PBEsol gives the Zn_Cd defect (site 3 of 3) in monoclinic Cd1 Hg1 Te2 (space group Cm, no. 8) (on 1 of 9 sublattice sites) a calculated occupied-unoccupied gap of 0.000 eV.
PBEsol gives the neutral Si_i defect in monoclinic O7 Sc1 Si2 Y1 (space group C2/m, no. 12) (relative to the pure elements, supercell of 44 atoms) a formation energy of 4.4 eV.
PBE0@PBE predicts that a (110)-oriented surface of zincblende GaN (d_slab = 4.8 Å) has a calculated min. direct gap of 3.526 eV. Experiment gives bulk GaN (sphalerite, F-43m) a band gap of 3.27 eV.
LDA predicts that triclinic Cl8 Hf1 Zr1 (space group P-1, no. 2) (remark: doubtful: it includes the strain energy of another functional's geometry) has a formation energy of -2.0 eV atom⁻¹.
WC predicts that cubic Hf1 Pt1 Si1 (space group F-43m, no. 216) has a calculated widest DOS gap near the Fermi level E_F of 1.325 eV and a calculated occupied-unoccupied gap of 1.325 eV.
PBE0@PBE predicts that the (100) surface of alpha-KHF2 (space group I4/mcm) (14.0 Å film) has a calculated min. direct gap of 9.777 eV.
PET-MAD-S 1.6 (machine-learned potential) predicts that trigonal Al1 As1 B1 Sb1 (space group P3m1, no. 156) has a formation energy of 0.3 eV atom⁻¹.
AM05 gives Ba2CoCuO6 (space group P-3m1) a magnetic moment of 0.0 μB per atom.
GLLB-SC gives a (010)-oriented surface of orthorhombic Ge1 O4 Si1 (space group Cmmm, no. 65) (d_slab = 9.2 Å) a calculated min. direct gap of 4.354 eV.
PBE+D3(BJ) predicts that Ta substituting for Nb (next to 6 S) in Nb2S3Se (space group P3m1) (1 in 8) has a lattice parameter a of 3.332 Å, a length of lattice vector c of 12.11 Å, an average distance from the dopant site to its 6 nearest neighbors of 2.468 Å and a change in average atomic volume of 0.236 %.
BLYP predicts that a (001)-oriented surface of orthorhombic Ag1 Cu2 Sn1 (space group Cmcm, no. 63) (d_slab = 4.4 Å) (remark: doubtful: it includes the strain energy of another functional's geometry) has a surface energy σ of 0.3 J m-2.
SevenNet-0+D3(BJ) (machine-learned potential) predicts that the neutral V_La defect (6-fold site) in rhombohedral La4 O12 Ti3 (space group R-3, no. 148) (relative to the pure elements, supercell of 38 atoms) has a formation energy of 12.8 eV.
HSE06 predicts that GeSb2Se4 (space group R3m) has a calculated band-gap energy of 0.3 eV.
r2SCAN+rVV10 predicts that Sn substituting for Si (next to 4 Co, 2 Ni and 2 Si) in CoNiSi2 (space group Pmc21) (1 in 16) (remark: doubtful: it includes the strain energy of another functional's geometry) has a substitutional energy of 1.5 eV.
PBE gives a (100)-oriented surface of monoclinic Al4 Cu3 (space group C2/m, no. 12) (d_slab = 13.1 Å) an avg. NN distance r_NN of 2.588 Å, a slab thickness between the outermost nuclei of 12.41 Å and a closest atom–atom distance of 2.525 Å.
PBE gives hexagonal Ge1 Pd1 Ti1 (space group P-62m, no. 189) a cell volume per atom of 16 Å³/atom. In the lab, Ge1 Pd1 Ti1 (P-62m) shows a volume of 15.52 Å³/atom (293 K, diffraction).
PBE predicts that Ga8P7N (space group Fm-3m) has a ρ_calc of 5.031 g/cm³, an avg. NN distance r_NN of 2.462 Å, a lattice parameter a of 10.14 Å, a mean interatomic distance between nitrogen and its 6 nearest neighbouring atoms of 2.341 Å and a mean interatomic distance between phosphorus and its 6 nearest neighbouring atoms of 2.566 Å.
r2SCAN gives a vanadium-for-germanium substitution in rhombohedral Ge1 Li1 Na1 O6 Te1 (space group R3, no. 146) (on 1 of 4 sublattice sites) a lattice parameter a of 5.087 Å, a length of lattice vector c of 15.33 Å, an average distance from the dopant site to its 6 nearest neighbors of 1.939 Å and a change in average atomic volume of 0.424 %.
PBE gives a (101)-oriented slab of O2 Zr1 (~15 Å thick) an electron affinity χ of 3.2 eV.
PET-OMAD-S (machine-learned potential) predicts that rhombohedral Ge2 Si3 Sn3 (space group R3m, no. 160) has a formation energy of 0.1 eV atom⁻¹.
PBEsol predicts that the neutral V_Sr defect in trigonal H6 Mg1 Sr2 (space group P-3m1, no. 164) (relative to the pure elements, supercell of 27 atoms) has a formation energy of 5.8 eV.
r2SCAN predicts that Y4P2Se3 (space group P-43m) (remark: doubtful: it includes the strain energy of another functional's geometry) has a formation energy of -1.4 eV atom⁻¹.
LDA predicts that a 2D form of orthorhombic O1 Sn1 (space group Pmn21, no. 31) (4 monolayers) has a cleavage energy of 0.4 J m-2.
PBE gives the S_N defect (site 5 of 8) in monoclinic Ge1 N8 Si5 (space group Cc, no. 9) (on 1 of 16 sublattice sites) a lattice parameter a of 7.922 Å, a cell parameter along the b axis of 13.88 Å, a length of lattice vector c of 5.838 Å, an average distance from the dopant site to its 3 nearest neighbors of 2.188 Å and a change in average atomic volume of 4.294 %.
PBE gives Al substituting for Zn (site 1 of 5) in MgZn5O6 (space group P3m1) (1 in 15) a calculated widest DOS gap near the Fermi level E_F of 0.764 eV and a calculated occupied-unoccupied gap of 0.000 eV.
PBEsol gives a (11-20)-oriented surface of rhombohedral As2 B1 Ga1 (space group R3m, no. 160) (d_slab = 7.4 Å) an electron affinity χ of 4.4 eV.
r2SCAN gives monoclinic Al1 In1 N3 Sc1 (space group Cc, no. 9) a formation energy of -1.2 eV atom⁻¹.
rev-vdW-DF2 gives the neutral H_i defect in hexagonal Mo2 S8 Ti1 W1 (space group P-6m2, no. 187) (36 atoms per supercell) a density of states N(E) averaged over approximately E_F ± 0.4 eV of 0.292 states/eV per atom.
MACE-MPA-0 (machine-learned potential) predicts that tetragonal Cr4 Fe3 N2 Ru1 (space group I4/mmm, no. 139) has an isotropic shear modulus μ (Hill approximation) of 120.0 GPa, a polycrystalline Young's modulus (Hill) of 301.4 GPa, a highest Γ-point phonon frequency of the simulation cell of 605.5 1/cm, a Poisson's ratio (Hill) of 0.256, a longitudinal wave velocity of the polycrystalline aggregate of 6.779 km s⁻¹ and a polycrystalline transverse sound velocity of 3.885 km s⁻¹.
PBEsol gives a 2D form of O5 Se1 Ti1 Zr1 (remark: doubtful) an IP of 6.6 eV.
PET-OMAD-S (machine-learned potential) predicts that the neutral V_S defect (next to 1 Cu and 3 Ga) in orthorhombic Cu1 Ga1 S2 (space group Pmn21, no. 31) (relative to the pure elements, supercell of 32 atoms) has a formation energy of 2.3 eV.
r2SCAN predicts that tetragonal O2 Sn1 (space group I-42d, no. 122) has a lattice parameter a of 5.788 Å and a length of lattice vector c of 8.051 Å.